Experiment gives Ag3Sb (Pmm2) a volume of 18.93 Å³/atom (diffraction). At the PBEsol level, Ag3Sb (Pm-3m, cubic) shows a volume of 19 Å³/atom.
Measurements on PbTe (Fm-3m) find a band gap of 0.31 eV (direct). At the GW (G₀W₀@PBE) level, altaite (PbTe) shows a calculated band gap of 1.0 eV.
At the PBE level, Sc2AlN3 (I4/mmm, tetragonal) shows an elastic stiffness c33 of 370.6 GPa, an elastic stiffness c44 of 177.3 GPa, a ν_VRH of 0.195, a polycrystalline longitudinal elastic wave velocity v_l of 9.957 km s⁻¹, a polycrystalline shear wave velocity of 6.127 km s⁻¹ and a Debye temperature from elastic constants of 914.2 K.
At the vdW-DF-cx level, LiAsBr4 (C2/m, monoclinic) shows a formation enthalpy of -1.2 eV per atom.
According to PBE, AuZn (Pm-3m, cubic) (lattice fixed to that of MnZn) has a DOS within ~0.4 eV of E_F of 0.218 states/eV per atom.
At the PBEsol level, In2Ga4ScAlSe12 (P1, triclinic) (-1.5% biaxial strain parallel to (010)) shows an a-axis lattice constant of 7.670 Å, a lattice parameter b of 8.635 Å, a lattice parameter c of 8.364 Å, a volumetric mass density of 5.431 g/cm^3, a mean nearest-neighbour (NN) spacing of 2.492 Å and a shortest center-to-vertex distance in the Ga coordination polyhedron of 2.412 Å.
At the PBEsol level, TiGeC2 (P63mc) (remark: without LO-TO splitting) shows a top zone-centre optical mode of 754 cm-1.
According to PET-OMat-S (machine-learned potential), In2BSb3 (P-3m1, trigonal) has a formation enthalpy of 0.4 eV per atom.
At the PBE+U level, EuLu2ZnO5 (I4/mcm, tetragonal) shows a calculated E_CBM − E_VBM over the mesh k-points only (may exceed the true E_g, taken as 0 if below 0.1 eV) of 1.70 eV.
At the revPBE+D3(BJ) level, HgZnSTe (R3m) (at 2 GPa) shows a calculated band gap of 0.0 eV.
At the PET-MAD-S 1.6 (machine-learned potential) level, NaSbF4 (R-3m, rhombohedral) (remark: without LO-TO splitting) shows a top zone-centre optical mode of 434 cm-1.
According to MACE-MPA-0+D3(BJ) (machine-learned potential), SnCSi2O8 (Imm2, orthorhombic) (remark: without LO-TO splitting) has a top zone-centre optical mode of 2388 cm-1.